Computed values

cubic Laves phase SrPd₂ | DFT (PBE) | V/N: 20.6 A^3/atom [expt.: volume 19.97 Å³/atom (diffraction)]